First-principles data

DFT-HSE06 run on In2SnGeSe4 [P2/m] finished: atomic volume = 24.9 Å^3/atom
MACE-MPA-0 (machine-learned potential) run on ordered Si0.5Sn0.5 [P63mc, No. 186], ε_biax = -1% in the (0001) plane finished: lowest optical phonon frequency at Γ (imaginary shown as negative) = 34.45 cm-1
DFT-HSE06 run on Al5NiY3 [P-62m, No. 189] finished: formation energy per atom = -0.65 eV atom⁻¹
DFT-PBEsol run on La2Pd2GaAs [P-6m2] finished: formation energy per atom = -1.00 eV atom⁻¹
AM05 run on Fe7Ga [I4/mmm, No. 139], ε_biax = +3% in the (110) plane finished: magnetization M = 2.09 μB/atom
DFT-PBEsol run on Au10CoNi [I4/mmm, No. 139] (remark: not the ground state) finished: atomic volume = 16.0 Å^3/atom
DFT-PBEsol run on AgS4Sn2Y [P2/m, No. 10], uniaxial strain ε = -1% along [001] (remark: without LO-TO splitting) finished: highest-frequency Γ mode without LO–TO splitting = 280 cm-1
HSE06+D3 run on Cl4Sn [I-42m, No. 121] finished: lowest optical phonon frequency at Γ (imaginary shown as negative) = 49.82 cm-1
SOGGA run on MoNbSi5Ti [P4/mmm, No. 123] finished: calculated energy gap = 0.00 eV
DFT-HSE06 run on HfCu3S4 [I-42m] finished: formation energy per atom = -0.72 eV atom⁻¹
DFT-HSE06 run on NaPoTeTi [R-3m, No. 166] finished: highest spin magnetic moment among all atomic sites = 0.912 μB
DFT-HSE06 run on CsNa3Rb2Sb2 [R-3m, No. 166] finished: theoretical density = 2.922 g/cm³, average distance from each atom to its closest neighbor = 3.338 Å, lattice parameter a = 6.778 Å, unit-cell parameter c = 26.41 Å, avg. NN distance at the Sb site (3 neighbors) = 3.023 Å
SG4 run on Ag3TaTi4 [P4/mmm, No. 123] finished: atomic volume = 16.7 Å^3/atom
PET-MAD-S 1.6 (machine-learned potential) run on CSi [Imm2, No. 44], at 2 GPa finished: atomic volume = 11.1 Å^3/atom; vs measured: CSi (R3m) at ambient pressure: volume 10.36 Å³/atom (diffraction)
MACE-MPA-0 (machine-learned potential) run on NiPtTa6 [Pm-3, No. 200] finished: formation energy per atom = -0.25 eV atom⁻¹
r²SCAN+D3(BJ) run on Zn4SnGeO8 [C2/m] finished: energy relative to the composition-weighted average of Zn2GeO4 and Zn2SnO4 in their Imma forms = -2.363 meV per atom